First-principles data

compound; space group; case; method; calculated band gap [eV]; experimental value
CaZnSi; P4/nmm; -; r2SCAN meta-GGA; 0.00; -
boron monophosphide; P4_2/mnm; -; HSE06 hybrid DFT; 1.05; BP (F-43m): band gap 2.0 eV (300 K)
NaBiSn2O6; Imm2; -; HSE06 hybrid DFT; 3.55; -
HfZrTa2Ge2; I4mm; +1% uniaxial strain along [110], other dimensions held; HSE06 hybrid DFT; 0.00; -
ZrVAl2; P4/mmm; at the lattice parameters of TiVAl2; DFT (PBEsol); 0.00; -
MoRuCoSi3; Pmm2; -; HSE06 hybrid DFT; 0.00; -
wolframite-type InVO4; P2/c; -; PBEsol+DMFT; 2.38; -
Al4P2AsSb; R3m; -; r²SCAN+D3(BJ); 0.46; -
Cu2CdSiTe3Se; Cm; -; B3LYP; 1.51; -
ZrZn2; P6_3/mmc; -; DFT (PBEsol); 0.00; ZrZn2 (cubic Laves, MgCu2 type, Fd-3m): band gap 0 eV (a metal, no gap)
Sr2PbO4; P21/m; at 4 GPa; GW (G0W0 from r²SCAN); 3.32; Sr2PbO4 (Pbam): optical gap 1.75 eV (roughly, at room temperature, by diffuse reflectance, on a powder)
YO2; Amm2; -; HSE06 hybrid DFT; 4.45; -
lithium hexachlorohafnate; R-3; uniaxially strained by -2% along [11-20]; rVV10; 3.90; -
SiH; R-3m; -; AK13; 2.86; -
vacancy-ordered double perovskite caesium hexachloroplumbate(IV); Fm-3m; at the lattice parameters of Cs2GeCl6; GW (G0W0 from r²SCAN); 3.56; -
InAl4P3As2; I-4m2; at the lattice parameters of InGa4P3As2; vdW-DF3-opt1; 1.21; -